Task: estimate the SevenNet-0 (machine-learned potential) result for Al₂GaPAs₂ in Immm, No. 71 (at 2 GPa).
Answer: volume 18 Å^3/atom

Q: What does r2SCAN+rVV10 give for GeBi₃SbTe₇ in P3m1, No. 156 (-1.2% biaxial strain in the (0001) plane)?
A: The volume is 33 Å^3/atom.

Task: estimate the GGA-PBEsol result for cubic caesium lead bromide in Pm-3m, No. 221 (+0.8% uniaxial strain along [111]).
Answer: volume 42 Å^3/atom
Experimentally, unstrained CsPbBr3 (Pm-3m) has a volume of 40.45 Å³/atom (diffraction).

Q: What does GGA-PBE give for Ge3Sn in P-3m1?
A: The volume is 27 Å^3/atom.

Q: What does GGA-PBEsol give for InBP₂ in P3m1, No. 156?
A: The volume is 18 Å^3/atom.

Task: estimate the Tersoff (force field) result for carborundum in P6₃mc, No. 186 (-1% biaxial strain in the (0001) plane).
Answer: volume 10 Å^3/atom
Measurements on unstrained SiC (R3m) find a volume of 10.35 Å³/atom (diffraction).

Task: estimate the SevenNet-0+D3(BJ) (machine-learned potential) result for CuGaO2 in Pna21.
Answer: volume 12 Å^3/atom
In the lab, it shows a volume of 11.90 Å³/atom (293 K, diffraction).

Task: estimate the GGA-PBE result for GeSiO4 in Cmmm.
Answer: volume 9 Å^3/atom

Task: estimate the r2SCAN+rVV10 result for SnC3 in Imm2.
Answer: volume 11 Å^3/atom

Q: What does PET-MAD-S 1.6 (machine-learned potential) give for tetragonal potassium hexabromotellurate(IV)?
A: The volume is 34 Å^3/atom.
In the lab, K2TeBr6 (Fm-3m) shows a volume of 34.47 Å³/atom (diffraction).

Q: What does rev-vdW-DF2 give for PbZnNCl in P3m1, No. 156 (+1.5% biaxial strain in the (0001) plane)?
A: The volume is 23 Å^3/atom.

Task: estimate the MACE-MPA-0 (machine-learned potential) result for CoPd in Cmmm (+1% uniaxial strain along [001]).
Answer: volume 13 Å^3/atom

Q: What does r²SCAN give for δ-MgB₂H₈ (-0.5% biaxial strain in the (100) plane)?
A: The volume is 8 Å^3/atom.

Q: What does GGA-PBEsol give for rutile tin(IV) oxide (started as rutile)?
A: The volume is 12 Å^3/atom.
In experiments on it, the volume is 11.91 Å³/atom (diffraction).

Task: estimate the SevenNet-l3i5 (machine-learned potential) result for Ru₂NiAl₃ in Cmmm, No. 65 (-1.5% biaxial strain in the (001) plane).
Answer: volume 13 Å^3/atom

Q: What does PET-OMAD-S (machine-learned potential) give for Hf₂Zr₃O₁₀ in I4/mmm, No. 139 (-1% biaxial strain in the (001) plane)?
A: The volume is 11 Å^3/atom.